Calculated properties

When RbCoF3 (Pm-3m) is calculated with PBE+U, the lattice constant a is 4.196 Å. Measurements on it find a = 4.116 Å (perovskite).
We ran OFR2 on NbNi3 (#59) and found that its lattice constant a is 4.201 Å, its lattice constant b is 5.054 Å and its lattice constant c is 4.501 Å. As measured, NbNi3 (Pmmn) has a = 4.25, b = 5.11, c = 4.54 Å (diffraction, on the paper's own axes).
When Ba3MgSb2O9 (P63/mmc) is calculated with DFT (r2SCAN), the lattice constant a is 5.859 Å and the lattice constant c is 14.459 Å. In experiments on it, a = 5.844, c = 14.409 Å (diffraction).
When A15 Nb3Al is calculated with SCAN, the lattice constant a is 5.173 Å. As measured, it has a = 5.187 Å (experimental column of Table I).
We ran r2SCANh on Zn3P2S8 (P-4n2) and found that its lattice constant a is 7.834 Å and its lattice constant c is 9.091 Å. When it is measured, a = 7.823, c = 9.053 Å (diffraction).
We ran vdW-DF-cx on Na7Co2O6 (#15) and found that its lattice constant a is 14.834 Å, its lattice constant b is 5.753 Å, its lattice constant c is 10.508 Å and its cell angle β is 105.47 degrees.
We ran revPBE+D3 on molybdite (MoO3) (remark: D3 may have made this false) and found that its lattice constant a is 14.138 Å, its lattice constant b is 3.674 Å and its lattice constant c is 3.943 Å. As measured, it has a = 13.867, b = 3.695, c = 3.957 Å (orthorhombic alpha-MoO3, powder, the setting, XRD Rietveld refinement, on the paper's own axes).
We ran LAK on cubic La2O3 (Ia-3) and found that its lattice constant a is 11.477 Å. When it is measured, a = 11.38 Å (bixbyite type).
When Heusler Mn2VAl (#225) is calculated with AM05, the lattice constant a is 5.737 Å. In experiments on it, a = 5.897 Å (L2_1).
When FePS3 (#12) is calculated with vdW-DF2, the lattice constant a is 6.080 Å, the lattice constant b is 10.654 Å, the lattice constant c is 6.939 Å and the cell angle β is 107.13 degrees. Measurements on it find a = 5.947, b = 10.3, c = 6.722 Å (monoclinic C2/m layered, diffraction, on the paper's own axes).
We ran DFT (PBEsol) on iridarsenite (IrAs2) and found that its lattice constant a is 6.062 Å, its lattice constant b is 6.078 Å, its lattice constant c is 6.171 Å and its cell angle β is 113.15 degrees. Measurements on IrAs2 (P21/c) find a = 6.055, b = 6.072, c = 6.159 Å (powder, on the paper's own axes).
We ran rVV10 on beta-tungsten oxide (W10O29) and found that its lattice constant a is 12.204 Å, its lattice constant b is 3.826 Å, its lattice constant c is 23.950 Å and its cell angle β is 94.44 degrees. Experimentally, it has a = 12.08, b = 3.782, c = 23.62 Å (polycrystal, powder X-ray diffraction, on the paper's own axes).
We ran PBE0 on Cs2HgCl4 (#62) and found that its lattice constant a is 9.947 Å, its lattice constant b is 7.738 Å and its lattice constant c is 14.039 Å. Experiment gives Cs2HgCl4 (Pnma) a = 9.82, b = 7.607, c = 13.422 Å (orthorhombic, 300 K, powder XRD, on the paper's own axes).
We ran DFT (PBEsol) on B1 SrSe and found that its lattice constant a is 6.202 Å. Measurements on it find a = 6.246 Å (rock salt).
We ran rev-vdW-DF2 on chalcopyrite ZnSnAs2 (#122) and found that its lattice constant a is 5.899 Å and its lattice constant c is 11.855 Å. Experiment gives it a = 5.852, c = 11.705 Å (tetragonal).
When Tl3AsSe3 (#160) is calculated with vdW-DF3-opt2, the lattice constant a is 9.922 Å and the lattice constant c is 7.119 Å. In the lab, Tl3AsSe3 (R3m) shows a = 9.8, c = 7.08 Å.
We ran RPBE on B2 TlBr and found that its lattice constant a is 4.203 Å. As measured, TlBr (Pm-3m) has a = 3.97 Å (cubic).
We ran DFT (PBEsol) on FeCr2O4 (#227) and found that its lattice constant a is 8.255 Å. Experimentally, it has a = 8.378 Å (powder).
When AlVTe2O8 (#14) is calculated with revTPSS, the lattice constant a is 7.926 Å, the lattice constant b is 4.848 Å, the lattice constant c is 17.635 Å and the cell angle β is 112.83 degrees. In experiments on AlVTe2O8 (P21/c), a = 7.935 Å (298 K, X-ray diffraction, on the paper's own axes).
We ran r2SCAN+D3 on LaRh (Cmcm) and found that its lattice constant a is 3.948 Å, its lattice constant b is 11.366 Å and its lattice constant c is 4.120 Å.
When KBiSe2 (R-3m) is calculated with revPBE+D3, the lattice constant a is 4.226 Å and the lattice constant c is 22.939 Å. When it is measured, a = 4.264, c = 23.029 Å (298 K, synchrotron powder diffraction).
We ran RPBE on Li2GeO3 (#36) and found that its lattice constant a is 9.823 Å, its lattice constant b is 5.618 Å and its lattice constant c is 5.004 Å. In experiments on it, a = 9.634, b = 5.481, c = 4.843 Å (diffraction, on the paper's own axes).
We ran PBE+D3 on rock-salt HfC (Fm-3m) and found that its lattice constant a is 4.620 Å. Experimentally, it has a = 4.64 Å.
When Rb2TeI6 (Fm-3m) is calculated with r2SCANh, the lattice constant a is 11.751 Å.
We ran BEEF-vdW on CsCdInTe3 (#15) and found that its lattice constant a is 12.933 Å, its lattice constant b is 12.933 Å, its lattice constant c is 25.239 Å and its cell angle β is 97.36 degrees.
We ran BLYP on PdSn2 (I41/acd) and found that its lattice constant a is 6.747 Å and its lattice constant c is 25.656 Å. As measured, it has a = 6.49, c = 24.39 Å (low-temperature, tI48).
We ran HSE06+D3 on full-Heusler Rh2MnGe and found that its lattice constant a is 5.965 Å. As measured, Rh2MnGe (Fm-3m) has a = 5.993 Å (L21, 298 K).
When chalcopyrite AgGaS2 (#122) is calculated with vdW-DF-cx, the lattice constant a is 5.706 Å and the lattice constant c is 10.442 Å. As measured, it has a = 5.755 Å.
When calcite-type GaBO3 is calculated with r2SCAN0, the lattice constant a is 4.540 Å and the lattice constant c is 14.105 Å. In experiments on it, a = 4.571, c = 14.192 Å (single crystal, 293 K, single-crystal X-ray diffraction).
When rock-salt TbN is calculated with PBE+D3, the lattice constant a is 4.910 Å. Experimentally, it has a = 4.936 Å (NaCl type).
We ran HSEsol on Cs2SnP2Se6 (#14) and found that its lattice constant a is 10.073 Å, its lattice constant b is 12.828 Å, its lattice constant c is 11.282 Å and its cell angle β is 94.52 degrees.
When CaB6 (#221) is calculated with DFT (r2SCAN), the lattice constant a is 4.135 Å. Experimentally, it has a = 4.14 Å (D2_1 (CaB6 type)).